Calculated properties

* hexagonal tungsten disulphide (P6<sub>3</sub>/mmc), under uniaxial strain of +4.5% in the [1-100] direction, other dimensions fixed: GFN1-xTB (tight binding) calculated bandgap 1.4 eV; vs observed: unstrained WS2 (2H, P63/mmc): band gap = 1.35 eV (bulk)
* IrMoO5 (Amm2), +1.6% biaxial strain in the (001) plane, other dimensions held: DFT-PBEsol calculated bandgap 0.0 eV
* Ca2FeCoO6 (Fm-3m), on the lattice of Sr2FeCoO6: DFT (LDA) calculated bandgap 0.0 eV
* wurtzite aluminum arsenide (P6<sub>3</sub>mc): PBE+D3 calculated bandgap 1.7 eV; vs observed: AlAs (zincblende, F-43m): band gap = 2.15 eV (300 K, indirect)
* tetragonal Zr<sub>4</sub>NbN<sub>5</sub> (I4/mmm): DFT-PBEsol calculated bandgap 0.0 eV
* orthorhombic CsCu<sub>2</sub>Cl<sub>3</sub> (Cmcm), biaxial ε<sub>∥</sub> = +4.5%, (001) plane: DFT-PBE calculated bandgap 1.9 eV; vs observed: CsCu2Cl3 (Cmcm): optical gap = 4.33 eV (film, 90 K, optical absorption)
* monoclinic ordered Cd<sub>0.25</sub>Zn<sub>0.75</sub>S<sub>0.25</sub>Te<sub>0.75</sub> (Pm), biaxial ε<sub>∥</sub> = +1%, (001) plane: HSE06@PBE calculated bandgap 1.5 eV
* hexagonal Ta<sub>3</sub>Co<sub>3</sub>GeSi<sub>2</sub> (P-6): AM05 calculated bandgap 0.0 eV
* hexagonal WVP<sub>2</sub>Cl<sub>2</sub> (P-6m2): DFT (LDA) calculated bandgap 0.0 eV
* K3Au3Sb2 (R-3m), +1.5% uniaxial strain along [0001], other dimensions held: PW91 calculated bandgap 1.2 eV
* Ba2OSe (P3m1), on the lattice of Ba2OTe: DFT-HSE06 calculated bandgap 2.5 eV
* monoclinic Na<sub>2</sub>H<sub>2</sub>OS (Pm): DFT-HSE06 calculated bandgap 4.4 eV